With PBE, we obtain for Ti3Te4 (C2/m) (+0.5% biaxial strain in the (001) plane) an atomic volume of 24.4 A^3/atom. Calculations on GaN with r²SCAN yield an atomic volume of 11.4 A^3/atom. Measurements on it find a volume of 11.52 Å³/atom (diffraction). With PBEsol, we obtain for Au<sub>3</sub>Sb<sub>4</sub>Sn<sub>2</sub> (P-3m1, #164) an atomic volume of 25.5 A^3/atom. Calculations on InGaSb2 (P3m1) (-1% biaxial strain in the (0001) plane) with PBE yield an atomic volume of 33.2 A^3/atom.